ZrGeO$_{4}$ in P4/mmm was studied in PBEsol, where its volume equals 10.1 Å³ per atom. Experiment gives ZrGeO4 (I41/a) a volume of 10.41 Å³/atom (diffraction).